{"formula": "monoclinic PtS2Se2Sn", "sg": "#6", "xc": "HSE06 hybrid DFT", "calculated minimum direct band gap [eV]": 1.091}
{"formula": "monoclinic hafnium oxide", "sg": "#14", "xc": "GLLB-SC", "calculated minimum direct band gap [eV]": 7.071, "measured": "smallest direct gap = 5.61 eV (monoclinic, powder, 300 K, diffuse reflectance)"}
{"formula": "orthorhombic O4TiW(100) surface", "sg": "#44", "case": "4.0 Å thin film", "xc": "GGA-PBEsol", "calculated minimum direct band gap [eV]": 0.535}
{"formula": "trigonal MoSeTe", "sg": "#164", "case": "two-dimensional (2D) nanosheet, number of layers: 2", "xc": "DFT-LDA", "calculated minimum direct band gap [eV]": 1.395}
{"formula": "orthorhombic indium(I) bromide (InBr)", "sg": "#63", "xc": "vdW-DF2", "calculated minimum direct band gap [eV]": 2.117, "measured": "smallest direct gap = 2.33 eV (2 K, polarised reflection)"}
{"formula": "BiSbSeTe2", "sg": "P2/m", "case": "sheet, 2 layers", "xc": "HSE03", "calculated minimum direct band gap [eV]": 0.760}
{"formula": "Ta2O5", "sg": "Cmmm", "case": "(010) surface, 13.1 Å film", "xc": "WC", "calculated minimum direct band gap [eV]": 1.905, "measured": "bulk Ta2O5 (Amm2): band gap = 4.0 eV (powder, diffuse reflectance)"}
{"formula": "Mg5ZnO6", "sg": "C2/m", "xc": "GGA-PBEsol", "calculated minimum direct band gap [eV]": 3.811}
{"formula": "HfSiO4", "sg": "I41/amd", "xc": "PBE0@PBE", "calculated minimum direct band gap [eV]": 8.414}
{"formula": "orthorhombic AlGa2N3(100) surface", "sg": "#44", "case": "7.9 Å thin film", "xc": "HSE06@PBE", "calculated minimum direct band gap [eV]": 3.202, "measured": "AlGa2N3 (alloy, P63mc): band gap = 4.09 eV (film, photoluminescence peak)"}
{"formula": "Sn2S3Se", "sg": "Pmc21", "xc": "PBE0@PBE", "calculated minimum direct band gap [eV]": 2.260}
{"formula": "B1 strontium oxide", "xc": "HSE06@PBE", "calculated minimum direct band gap [eV]": 5.135, "measured": "smallest direct gap = 5.79 eV (NaCl type, single crystal, 2 K, direct gap at X point)"}